Computed values

Ir2Ru4Sc3Hf3 [P4/mmm, no. 123] was studied in SevenNet-l3i5 (machine-learned potential) (remark: without LO-TO splitting), where its ω_max(Γ) equals 273 cm^-1.

Within rVV10, C2H6Cl2SO [P21, no. 4] (remark: doubtful) is found to have a conduction-band effective mass of 3.38 m₀.

Within r2SCAN meta-GGA, Li3Ag5 [P4/mmm, no. 123] (at 6 gigapascals) is found to have a volume of 15.5 Å³/atom.

Zn4Co5Ta [P4/mmm, no. 123] was studied in DFT (PBEsol), where its magnetization M equals 0.10 Bohr magnetons per atom.

Within DFT (PBEsol), Pb3CdS3Se [R3m, no. 160] is found to have a volume of 24.7 Å³/atom.

Within r2SCAN meta-GGA, Pb7Se3Te4 [R-3m] (R-3m order with 14% unlike pairs) is found to have a ρ_calc of 8.027 g/cm³, an average nearest-neighbor distance ⟨d_NN⟩ of 3.179 Å, an a of 4.513 Å and a length of lattice vector c of 77.31 Å.

Within DFT-LDA, Sn2Au2Np [I4/mmm, no. 139] (remark: not the ground state) is found to have a magnetization M of 0.85 Bohr magnetons per atom.

Hg3TeSe2 [Cmc21] (-3% uniaxial strain along [001]) was studied in r2SCAN meta-GGA, where its a equals 13.53 Å, its lattice parameter b equals 7.796 Å, its length of lattice vector c equals 7.107 Å, its ρ_calc equals 7.864 g/cm³, its average nearest-neighbor distance ⟨d_NN⟩ equals 2.704 Å and its minimum first-shell distance around Se equals 2.680 Å.

L21 AlCu2Ti was studied in SevenNet-l3i5 (machine-learned potential), where its volume equals 13.7 Å³/atom. As measured, AlCu2Ti (Fm-3m) has a volume of 13.66 Å³/atom (diffraction).

chalcopyrite magnesium silicon phosphide [I-42d, no. 122] (+1% axial strain in the [100] direction) was studied in PBEsol+D3, where its hole eff. mass (directional harmonic avg.) equals 0.339 m₀.

Within DFT-LDA, Fe3Re5 [Cmmm, no. 65] (lattice parameters set to Mn5Fe3 values) is found to have an average DOS within approximately ±0.2 eV of the Fermi level of 0.697 states/eV per atom.

Within PET-OMat-S (machine-learned potential), Ti3Re4Si [Pmmm] is found to have a min. optical phonon freq. at Γ (imag. as negative) of 79.14 cm^-1.

Within r2SCAN meta-GGA, HgZnCdMgTe4 [Pmm2, no. 25] is found to have a B_0 of 42 GPa.

ScSb2O4Cl [P4/mmm] (on the lattice of LuSb2O4Cl) was studied in SevenNet-l3i5 (machine-learned potential), where its elastic constant C44 equals 14.04 GPa, its VRH Poisson's ratio equals 0.293, its polycrystalline longitudinal sound velocity equals 4.772 km/s, its S-wave velocity of the polycrystalline material equals 2.583 km/s and its Debye temperature from elastic wave velocities equals 343.3 K.

NbSrS3 [Pm-3m, no. 221] was studied in rMS-RPBEl, where its formation energy per atom equals -1.25 eV per atom.

Within LAK, Pd2CaSrO6 [Amm2, no. 38] (-1.6% axial strain in the [010] direction) is found to have a hole eff. mass (directional harmonic avg.) of 2.203 m₀.

Within HSE06 hybrid DFT, SrS2 [Pnma] is found to have a calculated energy gap of 1.86 eV. When SrS2 (C2/c) is measured, the band gap is 2.47 eV (nanostructure, diffuse reflectance).

Within OFR2, ZrIrTe4 [P2/m, no. 10] is found to have an average DOS within approximately ±0.2 eV of the Fermi level of 0.445 states/eV per atom.

Sc2S2Te [Immm, no. 71] (biaxially strained by +3% in the (001) plane) was studied in QSGW, where its calculated minimum direct band gap equals 2.800 eV.

rhombohedral tungsten disulfide (+1.5% shear, axes [1-100] and [11-20]) was studied in HSE06+D3, where its calculated minimum direct band gap equals 2.426 eV, its hole eff. mass (directional harmonic avg.) equals 0.651 m₀, its energy difference ΔE with respect to the unstrained lattice equals 1.065 meV per atom and its shear stress equals 1.552 GPa. When WS2 (single layer, P63/mmc) is measured, the hole mass is 0.4 m_e (monolayer, film, 110 K, ARPES). When unstrained WS2 (3R, R3m) is measured, the smallest direct gap is 2.06 eV (77 K, A exciton transition energy, exciton binding not added).

Within HSE06 hybrid DFT, SnCdPb2Te4 [R3m, no. 160] (at 2 gigapascals) is found to have a calculated minimum direct band gap of 0.874 eV.

Zn2HgMg3S6 [P1, no. 1] (P1 configuration, 50% heteroatomic pairs) was studied in HSE06 hybrid DFT, where its calculated energy gap equals 3.19 eV.

Rh21B6Sn2 [Fm-3m, no. 225] was studied in MACE-MPA-0 (machine-learned potential), where its Voigt–Reuss–Hill shear modulus equals 72.15 GPa, its E_VRH equals 197.2 GPa, its elastic constant C11 equals 353.9 GPa, its elastic constant C12 equals 193.0 GPa, its elastic constant C44 equals 67.08 GPa and its VRH Poisson's ratio equals 0.367.

Within SevenNet-l3i5 (machine-learned potential), PbRh2S6 [P-31m] (remark: doubtful: it relaxed to a cell whose proportions differ from the given one's by over 8%; without LO-TO splitting) is found to have an ω_max(Γ) of 334 cm^-1.